- monoclinic Co₅Ga intermetallic (C2/m): HSE06 density of states within about 0.4 eV of the Fermi level 0.288 states/eV per atom, spin polarisation near the Fermi level -20.07 %, largest spin moment on one atom 2.185 μB
- tetragonal tungsten ruthenium silicide WRu₂Si (P4/mmm), (110) surface plane, 6.0 Å film: HSEsol+SOC (remark: doubtful: it includes the strain energy of another functional's geometry) surface energy 3.11 J/m²
- orthorhombic SmOF (Pnma): GAM largest spin moment on one atom 5.269 μB
- wolframite InTaO4 (P2/c), (001) surface, 10.3 Å film: HSEsol calculated smallest direct gap 4.309 eV
- high-pressure UO₃, (100) surface plane, 5.2 Å film: r2SCAN ionization energy 8.03 eV
- SnPtS2Te2 (Pm), neutral S interstitial, 24-atom cell: r2SCAN0+SOC calculated widest gap near the Fermi level 1.258 eV, calculated gap between filled and empty levels 1.258 eV
- orthorhombic SrMg₅In₆ intermetallic (Cmmm): r2SCAN density of states within about 0.4 eV of the Fermi level 0.374 states/eV per atom
- trigonal Cd₂MgSTe₂ (P3m1), (11-20) surface plane, 11.0 Å film: PBEsol electron affinity 4.05 eV
- InGa3As4 (P3m1), Pb substituting for In, 1 in 4: PBEsol substitution energy 1.21 eV
- tetragonal cerium iron phosphide CeFe₂P₂ (I4/mmm), (100) surface plane, 3.8 Å film: PBEsol (remark: doubtful) density of states within about 0.2 eV of the Fermi level 0.681 states/eV per atom
- LaYNb2O8 (I-4): optB88-vdW formation energy -3.59 eV per atom
- monoclinic calcium nitride Ca₃N₂ (C2/m), (100) surface plane, 12.1 Å film: r2SCAN+rVV10 ionization energy 2.69 eV
- UPTe (I4/mmm): rVV10 calculated band gap 0.00 eV
- cubic gold antimonide AuSb (Fm-3m), neutral Sb vacancy, 32-atom cell, Sb-rich: AM05 (remark: doubtful: it includes the strain energy of another functional's geometry) formation energy 1.35 eV
- tetragonal lanthanum scandium phosphide LaScP (I4/mmm): PET-OMat-S (machine-learned potential) elastic constant C44 26.61 GPa, Poisson's ratio (Hill average) 0.287
- monoclinic IrAu₂Zn₅ intermetallic (C2/m), neutral Au vacancy, 32-atom cell, from the pure elements: PBEsol formation energy 0.60 eV
- CaZn2Ga3 (P6/mmm): HSE06 density of states within about 0.4 eV of the Fermi level 0.293 states/eV per atom
- SrNi2Ge2 (I4/mmm): PET-OMat-S (machine-learned potential) formation energy -0.51 eV per atom
- tetragonal IrCu₃ intermetallic (P4/nmm): PBEsol volume 12.2 Å³ per atom
- M'-type TaYO₄: r2SCAN median energy of the optical transitions 9.241 eV
- cubic HfCoNi₄ intermetallic (F-43m): LDA density of states within about 0.4 eV of the Fermi level 1.385 states/eV per atom, spin polarisation near the Fermi level -45.95 %, largest spin moment on one atom 1.406 μB
- rhombohedral yttrium scandium indium nitride Y₄Sc₃InN₈ (R3m), neutral Y vacancy (site 4 of 4), 48-atom cell: DD-RSH-CAM (remark: doubtful: the moment doesn't fit the electron count, so bands are partly filled on this k-mesh) net spin moment of the cell 2.556 μB, largest spin moment on one atom 0.512 μB
- SrMg2In9 (P4/mmm), neutral C interstitial, 24-atom cell, from the pure elements: LAK (remark: doubtful: it includes the strain energy of another functional's geometry) formation energy 2.27 eV
- cubic Mg₃Ga intermetallic (Pm-3m), (311) surface plane, 11.7 Å film: r2SCAN work function 3.68 eV
- trigonal CoAuAgSn₂ intermetallic (P3m1), neutral Co vacancy, 30-atom cell: HSE06 (remark: doubtful) net spin moment of the cell 6.418 μB
- Sr2SnO4 (P42/ncm), K substituting for Sr, 1 in 8: HSE06 calculated widest gap near the Fermi level 3.761 eV, calculated gap between filled and empty levels 0.059 eV, net spin moment of the cell 1 μB, largest spin moment on one atom 0.369 μB; vs experimental value: undoped Sr2SnO4 (Cmce): optical gap 4.6 eV (roughly, at an unstated temperature, by optical absorption)
- MnAuCuAl (F-43m), (110) surface, 8.6 Å film: PBEsol work function 4.61 eV
- orthorhombic Pt₃ZnPb₂ intermetallic (Cmcm): r2SCAN bulk modulus 112 GPa
- monoclinic ordered Sn₀.₁₈₇₅Ge₀.₈₁₂₅ (Cm), substitutional Sb on the Sn site (site 1 of 3), 1 in 6: HSE06 (remark: doubtful: it includes the strain energy of another functional's geometry) substitution energy 0.37 eV
- ilmenite-type TiNiO₃, (11-20) surface plane, 5.0 Å film: HISS (remark: not the ground state) magnetic moment 0.40 μB per atom
- trigonal Y₂H₂ClI₃ (P3m1), neutral Cl-on-I antisite defect (site 3 of 3), 32-atom cell: rVV10 calculated widest gap near the Fermi level 2.937 eV, calculated gap between filled and empty levels 2.937 eV
- orthorhombic In₅P₂AsSb₂ (F222), substitutional Ge on the In site (next to 4 Sb), 1 in 15: r2SCAN+rVV10 substitution energy 1.18 eV